Calculated properties

1. monoclinic BaIn2O4 (P21/m): GGA-PBEsol average volume per atom 15.6 Å³ per atom; vs experiment: BaIn2O4 (P21/c): volume = 14.68 Å³/atom (diffraction)
2. In4BiSb3 (I4mm): rVV10 average volume per atom 30.8 Å³ per atom
3. orthorhombic Hg4CdSe2Te3 (Imm2), under biaxial strain of +1% in the (010) plane: Stillinger-Weber (force field) average volume per atom 31.7 Å³ per atom
4. orthorhombic Ba2SrNa (Cmmm): r²SCAN average volume per atom 57.8 Å³ per atom
5. triclinic W4Se5STe2 (P1): r²SCAN+D3(BJ) average volume per atom 21.6 Å³ per atom
6. Zr3SnO8 (Immm): rigid-ion Morse (force field) average volume per atom 12.6 Å³ per atom
7. tetragonal MoRuAg (I4mm): optB88-vdW average volume per atom 16.3 Å³ per atom
8. cubic Ti3CrN4 (Pm-3m): BEEF-vdW average volume per atom 9.5 Å³ per atom
9. VMoGe4 (C2/m): optB88-vdW average volume per atom 15.5 Å³ per atom
10. MgP2O6 (C2/m): SevenNet-l3i5 (machine-learned potential) average volume per atom 12.0 Å³ per atom
11. monoclinic Ti4Co7Ni (P2/m): HSE average volume per atom 11.8 Å³ per atom
12. triclinic ZrTi4Mn (P-1): PET-OMat-S (machine-learned potential) average volume per atom 16.9 Å³ per atom